Calculated properties

r2SCAN gives double perovskite LiBa2OsO6 a largest atom-resolved magnetic moment of 0.44 μ_B, a volume magnetization μ0M of 0.09 T, an absolute value of the spin polarization at EF of 93 % and a magnetic energy difference ΔE = E_other − EFM (lowest-energy other order) of 12 meV per magnetic atom. PBE gives Li2 Sb1 V1 in I4/mmm a largest atom-resolved magnetic moment of 2.93 μ_B, a volume magnetization μ0M of 0.00 T, an absolute value of the spin polarization at EF of 0.0 % and a magnetic energy difference ΔE = E_other − EFM (lowest-energy other order) of -11 meV per magnetic atom. PBE predicts that Co3 Fe2 Lu1 in P6/mmm has an average volume per atom of 13.8 A^3/atom. r2SCAN predicts that KTl2CrF6 in Fm-3m has a theoretical density of 5.99 g/cm3, an energy relative to competing phases of -18 meV per atom and an energy of cohesion of 4.05 eV atom⁻¹. HSE06 gives spinel HgCr2Se4 a computed band-gap energy of 0.45 eV. As measured, HgCr2Se4 (Fd-3m) has an optical gap of 0.84 eV (spinel, 298 K). r2SCAN+rVV10 gives Ca2 O6 Ta1 Tl1 in P21/c (gap: HSE06, wavelength: 589, thickness: 500) a computed Kane energy at the minimum direct band gap of 0.00 eV. HSE06 gives Cl6 Mo1 Tl1 in Cm a magnetic moment per atom of 0.00 Bohr magnetons per atom. PBEsol gives Fe1 Sb2 Sc3 Zr3 in P-62m a formation enthalpy of -0.58 eV atom⁻¹. r2SCAN+U gives Li3Mn2O5 in C2/m a computed lowest direct bandgap of 1.48 eV. r2SCAN gives Ag1 Ba1 Pb1 in P-6m2 a bulk modulus of 35 GPa. r2SCAN predicts that Lu5 Sn3 in P63/mcm has a computed band-gap energy of 0.00 eV. HSE06 predicts that B1 F4 Li1 in I41/a has a magnetic moment per atom of 0.00 Bohr magnetons per atom. r2SCAN gives orthorhombic NaClO4 in Cmcm a theoretical density of 2.57 g/cm3, an energy relative to competing phases of 66 meV per atom and an energy of cohesion of 2.94 eV atom⁻¹. Experimentally, it has a density of 2.52 g/cm³ (298 K) and a cohesive energy of 2.818 eV per atom. r2SCAN gives Li1 Lu1 Si1 in P-62m (non-spin-polarized) an average volume per atom of 18.7 A^3/atom. r2SCAN+rVV10 predicts that F4 O1 S1 in Imm2 has an average volume per atom of 13.3 A^3/atom. r2SCAN+rVV10 predicts that Cr1 I6 V1 in P-31m has an average volume per atom of 35.3 A^3/atom. r2SCAN predicts that Cu2 Eu1 Rb1 Se4 in P4mm has a theoretical density of 6.10 g/cm3, an energy relative to competing phases of 71 meV per atom, an energy of cohesion of 3.55 eV atom⁻¹ and a DOS at the Fermi level of 0.56 per eV per atom. r2SCAN+U gives Al2VO4(PO4) in P21212 a theoretical density of 2.23 g/cm3 and an energy relative to competing phases of 33 meV per atom. HSE06 predicts that Br6 Cs1 Sr1 Y1 in Pc has a computed band-gap energy of 5.32 eV. r2SCAN+rVV10 gives Bi2 C4 K1 in P21/m a theoretical density of 5.51 g/cm3, an energy relative to competing phases of 82 meV per atom, an energy of cohesion of 5.34 eV atom⁻¹ and a DOS at the Fermi level of 0.26 per eV per atom. r2SCANh predicts that Ba2 Cu1 O6 Os1 in I4/mmm has a computed lowest direct bandgap of 0.75 eV and a theoretical density of 7.85 g/cm3. PBE gives LaB4 in P4/mbm an average volume per atom of 11.2 A^3/atom. In the lab, LaB4 (P4/mbm) shows a volume of 11.21 Å³/atom (diffraction). HSE06 predicts that Cu2 Mg1 P2 Sr1 in P63/mmc has a formation enthalpy of -0.71 eV atom⁻¹. r2SCAN predicts that Al1 Zr1 in R-3m has a theoretical density of 5.14 g/cm3, an energy relative to competing phases of 0 meV per atom, an energy of cohesion of 5.18 eV atom⁻¹ and a DOS at the Fermi level of 0.41 per eV per atom. When Al1 Zr1 (Cmcm) is measured, the density is 5.022 g/cm³ (X-ray density). HSE06 gives As3 Be3 Li1 Na2 in P3m1 a B (HSE06) of 48 GPa, a HSE06 shear modulus G of 33 GPa and a HSE06 Young's modulus of 81 GPa. PBE gives H3 K1 in Cmcm a formation enthalpy of -0.08 eV atom⁻¹. r2SCAN gives C1 Ru3 Ta1 in Pm-3m a theoretical density of 12.63 g/cm3, an energy of cohesion of 6.97 eV atom⁻¹ and a DOS at the Fermi level of 0.64 per eV per atom. r2SCAN+U gives Cl6 Li1 Mn1 W1 in R3 a formation enthalpy of -1.46 eV atom⁻¹. r2SCAN gives PdAsSe in P213 a magnetic moment per atom of 0.00 Bohr magnetons per atom. PBE predicts that Zr2Pd2In in P42/mnm has a formation enthalpy of -0.67 eV atom⁻¹. r2SCAN gives Bi1 Ga1 Mg2 Ni4 in P4/mmm a theoretical density of 8.32 g/cm3, an energy of cohesion of 3.51 eV atom⁻¹ and a DOS at the Fermi level of 0.56 per eV per atom. r2SCAN+rVV10 predicts that Au4 Hg1 P4 Pb1 in P21/m has a theoretical density of 10.62 g/cm3, an energy of cohesion of 3.49 eV atom⁻¹ and a DOS at the Fermi level of 0.29 per eV per atom.